PBE+U run on monoclinic EuGa2P2 (P2/m) finished: formation energy = -0.68 eV/atom
LDA run on rhombohedral PbSiN2 (R3m) (remark: doubtful: it includes the strain energy of another functional's geometry) finished: formation energy = -0.41 eV/atom
r2SCAN run on tetragonal PbTiO3 (P4mm) (remark: doubtful: it includes the strain energy of another functional's geometry) finished: formation energy = -2.52 eV/atom; vs lab value: formation enthalpy -1191 kJ/mol (single crystal, 298 K, Knudsen effusion mass spectrometry with DSC heat capacities)
r2SCAN+rVV10 run on WO3 (P-421m) finished: formation energy = -2.28 eV/atom; vs lab value: WO3 (P21/c): formation enthalpy -201.45 kcal/mol (298 K, yellow form)
PET-MAD-S 1.6+D3(BJ) (machine-learned potential) run on Hf4S7Se (P3m1) finished: formation energy = -1.86 eV/atom
PBE run on MoNiSi (F-43m) finished: formation energy = 0.02 eV/atom
PBE run on orthorhombic ScNbO4 (Pmc21) finished: formation energy = -3.04 eV/atom
PBEsol run on rhombohedral CoPt2Ni (R3m) finished: formation energy = 0.01 eV/atom
optB88-vdW run on rhombohedral ordered ZnS0.25Se0.75 (R3m) finished: formation energy = -0.79 eV/atom
PBEsol run on cubic Ba2SnTiO6 (Fm-3m) (remark: doubtful: it includes the strain energy of another functional's geometry) finished: formation energy = -2.77 eV/atom
PBE run on monoclinic TaMn3B4 (Pm) finished: formation energy = -0.45 eV/atom
PBE run on Cs2AuInBr6 (I4/mmm) finished: formation energy = -1.17 eV/atom